Simulation summary

Task: estimate the DFT-LDA result for Ba4ZrSnO8 (Cmmm).
Answer: heat of formation -3.19 eV per atom

Q: What does DFT-LDA give for ZrNbSiC (P63mc)?
A: The volume per atom is 14.3 Å3/atom.

Task: estimate the HSE result for TiNi5 (Cmmm).
Answer: bulk modulus B 209 GPa

Q: What does mBEEF give for inverse perovskite La3InO?
A: The volume per atom is 25.8 Å3/atom.

Task: estimate the GGA-PBEsol result for ScAlN2 (I41/amd) (-1.5% isotropic strain within the (110) plane) (remark: doubtful).
Answer: ε_s 69.4

Q: What does PBEsol+D3 give for Au2ZnSiSe2Te2 (C2) (remark: doubtful: it includes the strain energy of another functional's geometry)?
A: The heat of formation is -0.11 eV per atom.

Task: estimate the r²SCAN result for YC2 (P6/mmm) (same cell size and shape as YB2).
Answer: density of states within about 0.2 eV of the Fermi energy 0.410 states/eV per atom and avg. Fermi velocity v_F 7.254 10⁵ m/s

Task: estimate the GGA-PBEsol result for SrCa3Ag6Ga2 (R3m).
Answer: heat of formation -0.33 eV per atom

Task: estimate the r²SCAN result for SiGe3 (R-3m).
Answer: lowest optical-branch frequency at the BZ center (negative for an imaginary mode) 58.92 cm^-1

Task: estimate the OFR2 result for D022 TaAl3 (I4/mmm) (+0.75% shear strain between [100] and [001]).
Answer: density of states within about 0.2 eV of the Fermi energy 0.160 states/eV per atom, avg. Fermi velocity v_F 3.232 10⁵ m/s, E_strain 0.308 meV per atom and tangential stress 0.846 GPa

Q: What does r²SCAN give for Ti3Ta2Zn (Cmmm) (remark: doubtful: the cells may differ in a second way, such as a distortion that only some of them made, so their differences needn't come from the stated change)?
A: The density of states within about 0.2 eV of the Fermi energy is 1.117 states/eV per atom, the orientationally averaged unscreened plasma frequency is 3.441 eV and the directionally averaged resistivity–mean free path product is 11.71 10⁻¹⁶ Ω m².

Task: estimate the LDA (VWN) result for CoPdAg2In (P3m1) (+2.4% biaxial strain in the (0001) plane, other dimensions held).
Answer: density of states within about 0.2 eV of the Fermi energy 1.388 states/eV per atom, spin polarization ratio near the Fermi energy -72.82 % and largest on-site spin moment 1.834 Bohr magnetons

Q: What does r²SCAN give for Ca2Nb2O7 (Cmc21)?
A: The heat of formation is -3.18 eV per atom.
Measurements on Ca2Nb2O7 (P21) find a formation enthalpy of -3346 kJ/mol (298.15 K).

Task: estimate the PET-MAD-S 1.6+D3(BJ) (machine-learned potential) result for Sb4S3SeTe2 (R3m) (+1.8% shear, axes [11-20] and [1-100]).
Answer: lowest optical-branch frequency at the BZ center (negative for an imaginary mode) 19.02 cm^-1

Task: estimate the GGA-PBEsol result for TaMo8 (I4/mmm) (+2.25% shear, axes [001] and [100]).
Answer: lowest optical-branch frequency at the BZ center (negative for an imaginary mode) 127.2 cm^-1

Task: estimate the SCAN result for MgRuO4 (Pnc2) (+1.6% isotropic strain within the (001) plane).
Answer: density of states within about 0.4 eV of the Fermi energy 0.621 states/eV per atom

Task: estimate the PET-OMat-S (machine-learned potential) result for Mn5Pt (Cmmm).
Answer: lowest optical-branch frequency at the BZ center (negative for an imaginary mode) 55.26 cm^-1

Q: What does r²SCAN+rVV10 give for Zr3S4Te2 (P3m1) (remark: without LO-TO splitting)?
A: The maximum zone-center phonon frequency (no LO-TO splitting) is 327 cm^-1.

Task: estimate the PET-OMAD-S (machine-learned potential) result for NaZr2BiTe2 (R-3m) (pressurized to 3 GPa) (remark: doubtful: it relaxed to a cell whose proportions differ from the given one's by over 8%).
Answer: volume per atom 25.5 Å3/atom

Task: estimate the HSE result for Cu3As (Pm-3m).
Answer: volume per atom 24.2 Å3/atom
In experiments on Cu3As (P-3c1), the volume is 13.48 Å³/atom (diffraction).

Q: What does SCAN give for Rh3Pt (I4/mmm)?
A: The volume per atom is 13.8 Å3/atom.

Q: What does GGA-PBEsol give for Cu7Si (Fm-3m)?
A: The volume per atom is 11.4 Å3/atom.

Q: What does PET-OMAD-S+D3(BJ) (machine-learned potential) give for PCl3 (P-1) (remark: without LO-TO splitting)?
A: The maximum zone-center phonon frequency (no LO-TO splitting) is 486 cm^-1.

Q: What does HISS give for Mg3Hg2SSe4 (R3m)?
A: The calculated band gap is 1.37 eV.

Task: estimate the r²SCAN result for anti-ThCr2Si2-type Er2BiO2 (I4/mmm).
Answer: density of states within about 0.2 eV of the Fermi energy 2.020 states/eV per atom, spin polarization ratio near the Fermi energy -94.58 % and largest on-site spin moment 2.782 Bohr magnetons

Task: estimate the GGA-PBEsol result for Mg7S3Te4 (Imm2).
Answer: elastic Debye temperature θ_D 226.1 K and directionally averaged hole effective mass (harmonic mean) 0.461 mₑ

Task: estimate the GGA-PBEsol result for Li3VTe4 (P-43m).
Answer: heat of formation -0.53 eV per atom

Q: What does HSE give for AlBAs2 (P-4m2) (-0.75% isotropic strain within the (001) plane)?
A: The calculated band gap is 1.16 eV.

Q: What does rev-vdW-DF2 give for La3FeNiAu2 (Cm) (remark: not the ground state)?
A: The density of states within about 0.4 eV of the Fermi energy is 0.948 states/eV per atom, the spin polarization ratio near the Fermi energy is -25.13 % and the largest on-site spin moment is 1.774 Bohr magnetons.

Task: estimate the MS2 result for BaAuIn2Si (I4mm).
Answer: density of states within about 0.2 eV of the Fermi energy 0.328 states/eV per atom

Q: What does r²SCAN give for RbKScF5 (Pmmm)?
A: The heat of formation is -3.65 eV per atom.

Q: What does AM05 give for Hf2TaV3N6 (R32) (on the lattice of Hf2TaNb3N6)?
A: The density of states within about 0.4 eV of the Fermi energy is 0.498 states/eV per atom.